TeOF2 [Pca2_1], point defect N_O, 25% N by HSE06+D3(BJ) (remark: doubtful) → computed maximum gap around the Fermi energy 1.940 eV
Na4FeO3 [Cc], neutral Fe interstitial, 48-atom cell by GW (G0W0@r²SCAN) (remark: doubtful) → computed maximum gap around the Fermi energy 0.787 eV, computed HOMO-LUMO energy gap ΔE_HL 0.587 eV
SnLa2SrO6 [P2_1/c], point defect Nb_Sn, 1 in 4 by r²SCAN+rVV10 → computed maximum gap around the Fermi energy 2.124 eV, computed HOMO-LUMO energy gap ΔE_HL 0.584 eV
Sn3Ge6Si14P [P1], middle pair by r²SCAN → computed maximum gap around the Fermi energy 0.413 eV, computed HOMO-LUMO energy gap ΔE_HL 0.000 eV
MnRaTeO6 [P312], neutral point defect Ra_i, 27-atom cell by r²SCAN → computed maximum gap around the Fermi energy 1.275 eV, computed HOMO-LUMO energy gap ΔE_HL 0.000 eV
Sn2RbCl5 [Fmmm], point defect Au_Sn, 1 in 8 by GGA-PBEsol → computed maximum gap around the Fermi energy 2.462 eV, computed HOMO-LUMO energy gap ΔE_HL 0.000 eV
TiHf2GeO8 [P2], neutral point defect V_Hf (site 2 of 2), 36-atom cell by evGW0@r²SCAN → computed maximum gap around the Fermi energy 2.532 eV, computed HOMO-LUMO energy gap ΔE_HL 2.532 eV
MgZn6Te7 [R3m] by ωB97X → computed maximum gap around the Fermi energy 6.517 eV, computed HOMO-LUMO energy gap ΔE_HL 6.517 eV
RuLa2SrO6 [R-3] by HSE → computed maximum gap around the Fermi energy 2.143 eV, computed HOMO-LUMO energy gap ΔE_HL 2.143 eV, largest on-site spin moment 1.397 μ_B
In4Al3Sb7 [Imm2], Hg substituting for In (site 2 of 2), 1 in 8 by r²SCAN+rVV10+SOC → computed maximum gap around the Fermi energy 0.346 eV, computed HOMO-LUMO energy gap ΔE_HL 0.000 eV
Cd2RuC6N6 [P-31m], point defect As_N, 16.7% As by r²SCAN50 → computed maximum gap around the Fermi energy 6.411 eV, computed HOMO-LUMO energy gap ΔE_HL 6.411 eV
PdGeSe4, neutral point defect V_Pd in a sheet, 36-atom cell by HSE → computed maximum gap around the Fermi energy 0.652 eV, computed HOMO-LUMO energy gap ΔE_HL 0.000 eV
Be4NaAs3 [R-3m], neutral point defect V_Na, 32-atom cell by MN15-L → computed maximum gap around the Fermi energy 0.913 eV, computed HOMO-LUMO energy gap ΔE_HL 0.000 eV
orthorhombic magnesium silicon nitride [Pna2_1], point defect Y_Mg, 1 in 8 by TPSSh → computed maximum gap around the Fermi energy 3.997 eV, computed HOMO-LUMO energy gap ΔE_HL 0.000 eV, total magnetic moment per cell 0.999 μ_B, largest on-site spin moment 0.397 μ_B [measured: undoped MgSiN2 (Pna21): band gap 5.6 eV (X-ray emission and absorption)]
Y3O4Cl [Cmcm], S substituting for O (site 1 of 3), 1 in 16 by DFT-LDA → computed maximum gap around the Fermi energy 3.457 eV, computed HOMO-LUMO energy gap ΔE_HL 3.457 eV
InNa3P2O8 [C2/m] by DD-RSH-CAM → computed maximum gap around the Fermi energy 8.106 eV, computed HOMO-LUMO energy gap ΔE_HL 8.106 eV
Zn2MgS2Se [Imm2], point defect Sb_Mg, 1 in 9 by HSE (remark: doubtful) → computed maximum gap around the Fermi energy 0.994 eV
ZrSe2Br2 [C2/m], Nb substituting for Zr, 1 in 10 by r²SCAN+D3(BJ) → computed maximum gap around the Fermi energy 1.000 eV, computed HOMO-LUMO energy gap ΔE_HL 1.000 eV
ordered SnSe1.5Te0.5 [Pm], neutral point defect Se_Te, 24-atom cell by N12-SX → computed maximum gap around the Fermi energy 0.703 eV, computed HOMO-LUMO energy gap ΔE_HL 0.703 eV
ordered PbS0.5Se0.25Te0.25 [P4mm] by SCAN → computed maximum gap around the Fermi energy 0.556 eV, computed HOMO-LUMO energy gap ΔE_HL 0.556 eV
copper(I) tetrachloroaluminate (CuAlCl4) [I-4], point defect Ge_Al, 1 in 5 by HSE → computed maximum gap around the Fermi energy 2.543 eV, computed HOMO-LUMO energy gap ΔE_HL 1.128 eV, total magnetic moment per cell 1 μ_B, largest on-site spin moment 0.218 μ_B [measured: undoped CuAlCl4 (P-42c): optical gap 4.3 eV (powder, diffuse reflectance edge)]
Ga3AlP2As2 [Fmm2] by GGA-PBEsol → computed maximum gap around the Fermi energy 1.138 eV, computed HOMO-LUMO energy gap ΔE_HL 1.138 eV
lanthanum stannate (La2Sn2O7) [Fd-3m], point defect Hf_Sn, 1 in 8 by DD-r²SCANH → computed maximum gap around the Fermi energy 5.681 eV, computed HOMO-LUMO energy gap ΔE_HL 5.681 eV [measured: undoped La2Sn2O7 (cubic, Fd-3m): optical gap 3.93 eV (hydrothermal powder, 13 nm crystallites, from absorption edge, UV-vis diffuse reflectance)]
24R-silicon carbide, point defect Ga_Si (site 3 of 8), 3.12% Ga by DFT-LDA → computed maximum gap around the Fermi energy 1.602 eV, computed HOMO-LUMO energy gap ΔE_HL 0.000 eV [measured: undoped SiC (24R, R3m): band gap 2.73 eV]